Ca2IrInO6 (space group C2/m) by DFT-LDA -> net spin moment 0.16 μB per atom
FeB-type MnB (space group Pnma) by DFT-LDA -> net spin moment 0.78 μB per atom [measured: saturation moment per atom = 0.96 μB (0 K)]
LaDyCu2Si2 (space group P-3m1) by hybrid DFT (HSE06) -> net spin moment 0.79 μB per atom
NdSH (space group P4/nmm) by DFT (PBEsol) -> net spin moment 1.01 μB per atom
L12 Fe3Ga (space group Pm-3m), -2.25% uniaxial strain along [111], other dimensions held by LDA (VWN) -> net spin moment 1.65 μB per atom
cubic perovskite RbMnCl3 by hybrid DFT (HSE06) -> net spin moment 0.00 μB per atom
FeCoNi6 (space group Cmcm), +0.5% biaxial strain in the (010) plane by DFT (PBEsol) -> net spin moment 1.05 μB per atom
MnCuSn (space group I4mm), under 8 GPa by PBEsol+SOC -> net spin moment 1.04 μB per atom
V2Pt3S4Se6 (space group P3m1), (0001)-plane biaxial strain: -1.5% by rev-vdW-DF2 -> net spin moment 0.15 μB per atom
CoNi (space group Pmma), under 20 GPa by r2SCAN-L -> net spin moment 1.19 μB per atom [measured: CoNi (alloy, Fm-3m) at ambient pressure: saturation moment per atom = 1.235 μB (magnetic induction)]
VGaF3 (space group Pm-3m) by r2SCAN0 -> net spin moment 0.00 μB per atom
VMn2Si (space group P4/mmm), (001)-plane biaxial strain: +1.5% by DFT-LDA -> net spin moment 0.15 μB per atom
Mo2Br7Cl (space group Cm) by r2SCAN+rVV10 -> net spin moment 0.20 μB per atom
Ta4ReWMnFe (space group Pmm2) by DFT (PBEsol) -> net spin moment 0.04 μB per atom
Fe6Al2N (space group P4/mmm) by DFT (r2SCAN) -> net spin moment 1.54 μB per atom
Ba2LaRuO6 (space group R-3), -0.8% strain applied along the [1-100] axis by TASK -> net spin moment 0.30 μB per atom